With LDA, we obtain for CsCaMnCl₆ [C2, no. 5] (remark: doubtful: it includes the strain energy of another functional's geometry) a heat of formation of -1.88 eV per atom. With optB88-vdW, we obtain for MgY₂Ni₉ [R3m, no. 160] (remark: doubtful: it includes the strain energy of another functional's geometry) a heat of formation of -0.40 eV per atom. Calculations on Sb₂Te₅ [C2/m, no. 12] with MACE-MPA-0+D3(BJ) (machine-learned potential) (remark: doubtful: it relaxed to a cell whose proportions differ from the given one's by over 8%) yield a heat of formation of 0.03 eV per atom. Calculations on K₂NiF₆ [Fm3̄m, no. 225] with HSE06 yield a heat of formation of -2.35 eV per atom. Experiment gives it a formation enthalpy of -1963 kJ/mol (at 298 K, by solution calorimetry). With HSE06, we obtain for YLuN2 [P-3m1] a heat of formation of -1.91 eV per atom. Calculations on a 2D slab of Sn₂PtS₆ [C2/m, no. 12] (1-layer) with rVV10 yield a heat of formation of -0.42 eV per atom. Calculations on CdHgZn₃Te₅ [R3m, no. 160] with PBEsol yield a heat of formation of -0.33 eV per atom. Calculations on MgZn₂S₂Te [Imm2, no. 44] with PET-OMat-S (machine-learned potential) yield a heat of formation of -0.81 eV per atom. With MACE-MPA-0 (machine-learned potential), we obtain for CoNiCu2 [P3m1] a heat of formation of 0.04 eV per atom. With optB88-vdW, we obtain for AgInSn₂ [P4/mmm, no. 123] (remark: doubtful: it includes the strain energy of another functional's geometry) a heat of formation of 0.12 eV per atom. Calculations on NbV₃Se₈ [Imm2, no. 44] with rVV10 yield a heat of formation of -0.67 eV per atom. With r²SCAN, we obtain for LaNiIn [P6̄2m, no. 189] a heat of formation of -0.50 eV per atom. With PET-MAD-S 1.6 (machine-learned potential), we obtain for V₄Mo₅ [I4/mmm, no. 139] a heat of formation of -0.14 eV per atom. With r²SCAN, we obtain for Ca2PdAu [Fm-3m] a heat of formation of -0.75 eV per atom. Calculations on Sc₂Ag₂Ti₂Se₅S₃ [Cm, no. 8] with TM (remark: doubtful: it includes the strain energy of another functional's geometry) yield a heat of formation of -1.16 eV per atom. Calculations on Ag₂TeS₃ [Cc, no. 9] with PBEsol+D3 (remark: doubtful: it includes the strain energy of another functional's geometry) yield a heat of formation of -0.07 eV per atom. Calculations on Ti5PtZn2 [I4/mmm] with TM (remark: doubtful: it includes the strain energy of another functional's geometry) yield a heat of formation of -0.32 eV per atom. Calculations on In₃TiSn₂O₆ [C2/m, no. 12] with HSE06 yield a heat of formation of -1.36 eV per atom. With LDA, we obtain for In₅Ga₂AsSb₆ [Cm, no. 8] (remark: doubtful: it includes the strain energy of another functional's geometry) a heat of formation of -0.11 eV per atom. With SevenNet-l3i5 (machine-learned potential), we obtain for tetragonal LiYF₄ a heat of formation of -3.79 eV per atom. With PBEsol, we obtain for Hf₂Zr₇ [P6̄2m, no. 189] a heat of formation of 0.02 eV per atom. With N12, we obtain for La₃Al₂Sn₂ [Immm, no. 71] (remark: doubtful: it includes the strain energy of another functional's geometry) a heat of formation of -0.71 eV per atom. Calculations on YScN₂ [I4₁/amd, no. 141] with PBEsol yield a heat of formation of -1.89 eV per atom. Calculations on Mo₂Si₃C₅ [Imm2, no. 44] with HSE06 (remark: doubtful: it includes the strain energy of another functional's geometry) yield a heat of formation of 0.36 eV per atom. Calculations on Mg₃Y₂Cu₂ [Cmmm, no. 65] with rMS-RPBEl yield a heat of formation of -0.17 eV per atom. Calculations on wadsleyite (Mg₂SiO₄) with r²SCAN yield a heat of formation of -3.04 eV per atom. Experimentally, it has a formation enthalpy of -3.1676 eV/atom (wadsleyite, 298 K). Calculations on Ta2Ni2GeSi [Pmc21] with SevenNet-0 (machine-learned potential) yield a heat of formation of -0.60 eV per atom. Calculations on Ba2Sr3Ta4O15 [P3m1] with PBEsol yield a heat of formation of -3.14 eV per atom. Calculations on Ni4Ag5 [I4/mmm] with SevenNet-l3i5 (machine-learned potential) yield a heat of formation of 0.21 eV per atom. With PET-MAD-S 1.6 (machine-learned potential), we obtain for Rb₂SrSn₂Se₄ [C2/m, no. 12] a heat of formation of -1.23 eV per atom. Calculations on Sb₂SeTe₂ [C2/m, no. 12] with rev-vdW-DF2 yield a heat of formation of -0.16 eV per atom. With MACE-MPA-0 (machine-learned potential), we obtain for BaBiBO4 [C2/m] a heat of formation of -2.35 eV per atom.